AM05 predicts that MnSTe (F-43m) has a volume per atom of 18.4 Å³/atom. r²SCAN predicts that Ni2AuSn2 (P3m1) has a lattice parameter a of 4.290 Å, a unit cell dimension c of 5.315 Å, a D_calc of 10.81 g/cm^3 and a mean nearest-neighbour (NN) spacing of 2.581 Å. PBEsol predicts that SnLa2SrO6 (R3, no. 146) ((0001)-plane biaxial strain: +2%, cell clamped out of plane) has an electron effective mass of 0.53 m_e. rev-vdW-DF2 gives ClF5 (Cmc21) (remark: doubtful: two programs disagree under rev-vdW-DF2) a hole effective mass (harmonic mean over directions) of 2.897 m_e. r²SCAN gives CuLi2AsS4 (Pc, no. 7) a volume per atom of 19.6 Å³/atom. GW (G0W0@r2SCAN) gives SnC2N2Se2 (P-1, no. 2) (pressurized to 2 GPa) a theoretical direct band gap of 3.348 eV. HSE06 gives Cd4SSe2Te (P-4m2, no. 115) a theoretical energy gap of 1.35 eV. SevenNet-l3i5 (machine-learned potential) gives ZnPdY2 (P4/mmm, no. 123) a Hill shear modulus of 19.84 GPa, a VRH Young's modulus of 54.70 GPa, a C11 of 106.1 GPa, a C12 of 62.86 GPa, a C13 of 60.38 GPa and a C33 of 95.85 GPa. MACE-MPA-0+D3(BJ) (machine-learned potential) gives La2Te2S (R-3m) (-3% biaxial strain in the (0001) plane) a volume per atom of 33.5 Å³/atom. r²SCAN gives RuTa7 (I4/mmm, no. 139) an average DOS within approximately ±0.2 eV of the Fermi level of 0.823 states/eV per atom. PBEsol predicts that Pd4Co (I4/m, no. 87) (spin polarization neglected) has a lattice parameter a of 6.019 Å, a unit cell dimension c of 3.781 Å, a D_calc of 11.75 g/cm^3 and a mean nearest-neighbour (NN) spacing of 2.660 Å. LDA gives Au2HgSiS2Se2 (Fmm2) a volume per atom of 22.7 Å³/atom. M08-SO predicts that AuAgSr4O6 (Cmcm, no. 63) (pressurized to 20 GPa) has a theoretical energy gap of 5.45 eV. PET-MAD-S 1.6 (machine-learned potential) predicts that Hg3Pb2S4Se (R3m, no. 160) has a volume per atom of 30.3 Å³/atom. Experiment gives unstrained Mg3P2O8 (P21/c) a volume of 10.99 Å³/atom (diffraction). r²SCAN predicts that Mg3P2O8 (Cmce, no. 64) (-2% isotropic strain within the (001) plane) has a volume per atom of 9.5 Å³/atom. HSE06 predicts that ScCrW4 (Cm) (at 3 GPa) has a volume per atom of 15.6 Å³/atom. PET-OMat-S (machine-learned potential) gives LiCrTe2 (P-3m1) a Hill shear modulus of 34.58 GPa, a VRH Young's modulus of 81.62 GPa, a C11 of 85.93 GPa, a C12 of 21.97 GPa, a C13 of 18.72 GPa and a C33 of 92.29 GPa. HSE06 gives AgCuHgGeS4 (I-4) a lattice parameter a of 5.609 Å, a unit cell dimension c of 11.01 Å, a D_calc of 5.492 g/cm^3, a mean nearest-neighbour (NN) spacing of 2.329 Å, a smallest first-neighbour distance of sulfur of 2.236 Å and a d_max from S to its first coordination shell of 2.585 Å. r²SCAN predicts that Mg2Cd5STe6 (Cm) (+2% uniaxial strain along [010], other dimensions held) has an electron effective mass of 0.14 m_e. As measured, CuScO2 (R-3m) has an optical gap of 3.88 eV (3-layer polytype, powder, UV-vis absorption spectra). HSE06 predicts that 3R-CuScO2 has a theoretical direct band gap of 3.713 eV. r2SCAN+D3(BJ) gives C18H10Cl2O2Se2 (P21/c) an electron effective mass of 2.06 m_e. HSE06 predicts that Pb2S3 (P2_1/c, no. 14) has a formation energy of -0.16 eV atom⁻¹. In the lab, Cr3Ru (Pm-3n) shows a band gap of 0 eV (Cr3Si type, a metal, no gap). HSEsol predicts that A15 Cr3Ru (Pm-3n) has a theoretical energy gap of 0.00 eV. PBEsol predicts that MnAuZn6 (P4/mmm) (spins alternating (100) planes) has a magnetic moment of 0.00 Bohr magnetons per atom. r²SCAN gives CaGe2 (calcium digermanide) (P4_2/mnm, no. 136) a volume per atom of 32.7 Å³/atom. r²SCAN predicts that CdK2GeSe3S (Cmc2_1, no. 36) (remark: doubtful) has a hole effective mass (harmonic mean over directions) of 0.920 m_e. r²SCAN gives YZrSbO6 (P-31c) a formation energy of -2.99 eV atom⁻¹. SevenNet-0 (machine-learned potential) predicts that B1 neptunium monosulfide (remark: without LO-TO splitting) has an ω_max(Γ) of 204 cm^-1. r²SCAN gives AlIn2Sc2N5 (R3m, no. 160) a D_calc of 6.117 g/cm^3, a mean nearest-neighbour (NN) spacing of 2.224 Å, a lattice parameter a of 3.175 Å, a unit cell dimension c of 38.86 Å and an average of the 6 shortest interatomic distances from the Al site of 2.142 Å. Experimentally, SiC (P63mc) has an electron mass of 0.69 m_e (6H). r²SCAN gives 6H-silicon carbide (remark: doubtful: the k-points may have missed a band edge, or a crossing of bands) an electron effective mass of 0.59 m_e. r²SCAN predicts that Ni3Ta (Pm-3m, no. 221) has a D_calc of 12.19 g/cm^3, a mean nearest-neighbour (NN) spacing of 2.581 Å, a lattice parameter a of 3.650 Å and an average of the 12 shortest interatomic distances from the Ni site of 2.581 Å. optB88-vdW predicts that LuFeGe2 (Cmcm) (-4.5% biaxial strain in the (001) plane) has an average DOS within approximately ±0.2 eV of the Fermi level of 0.833 states/eV per atom.